Calculated properties

Compound & Space group & Case & Method & Remark & Result & expt. \\
\hline
monoclinic ordered CdS$_{0.2}$Te$_{0.8}$ & C2/m, #12 & - & PET-MAD-S 1.6 (machine-learned potential) & - & formation energy -0.47 eV per atom & - \\
cubic MgIrCoAl & F$\bar{4}$3m, #216 & substitutional Rh on the Co site, 1 out of 8 & optB86b-vdW & doubtful: it includes the strain energy of another functional's geometry & energy of substitution -1.12 eV & - \\
orthorhombic Rb$_2$PdO$_2$ & Immm, #71 & substitutional F on the O site, 1 out of 14 & DFT (PBEsol) & - & net spin magnetic moment per cell 1 Bohr magnetons; largest local spin magnetic moment μ$_{spin}$ 0.472 Bohr magnetons & - \\
tetragonal Ag$_6$SnBi & P4/mmm, #123 & - & LDA (VWN) & - & DOS within ~0.4 eV of E$_F$ 0.284 states/eV per atom & - \\
tetragonal Tl$_2$ZnF$_4$ & I4/mmm, #139 & (100) face, film 10.3 angstroms in thickness & DFT (LDA) & - & CBM depth below vacuum 3.27 eV & - \\
orthorhombic CoNi$_2$B & Cmcm, #63 & (110) face, film 12.9 angstroms in thickness & DFT (r2SCAN) & doubtful: it includes the strain energy of another functional's geometry & surface energy per unit area 2.56 J m-2 & - \\
monoclinic CuCdAlS$_3$ & Cm, #8 & - & DFT (PBEsol) & - & compression modulus 78 GPa & - \\
trigonal Hf$_8$Ga$_2$C$_3$N$_3$ & P$\bar{3}$m1, #164 & neutral Hf vacancy (next to 3 N), 48-atom supercell & DFT (r2SCAN) & - & DOS within ~0.4 eV of E$_F$ 0.242 states/eV per atom & - \\
Al2B4AsP3Sb2 & Cm & - & hybrid DFT (HSE06) & - & V/N 17.0 Å^3/atom & - \\
LaTaN2O & Pbcm & - & hybrid DFT (HSE06) & - & theoretical smallest direct gap 2.534 eV & LaTaN2O (alloy, Imma): band gap 2.0 eV (optical measurement) \\
SbSeO & C2 & sheet, 1 layer & MACE-MPA-0+D3(BJ) (machine-learned potential) & - & formation energy -0.71 eV per atom & - \\
NaHgBiF6 & P3 & - & DFT (LDA) & - & theoretical max. energy gap near E$_F$ 3.136 eV; theoretical electronic gap between occupied and empty levels 3.136 eV & - \\
monoclinic CoAl$_2$Si$_2$ & C2/m, #12 & - & DFT (r2SCAN) & - & theoretical band-gap energy 0.00 eV & - \\
Au3In4Sn2 & P-3m1 & neutral Sn vacancy, 36-atom cell, from the pure elements & hybrid DFT (HSE06) & doubtful: it includes the strain energy of another functional's geometry & E$_f$ 0.66 eV & - \\
TaB2 & P-3m1 & Ba substituting for Ta, 1 in 18 & DFT (r2SCAN) & - & lattice parameter along the a axis 3.099 Å; cell length c 3.403 Å; average of the 12 shortest interatomic distances from the doping site 2.583 Å; change in cell volume per atom 3.466 % & - \\
NaTaBr6 & C2/m & sheet, 1 layer & DFT (r2SCAN) & - & CBM depth below vacuum 4.92 eV & - \\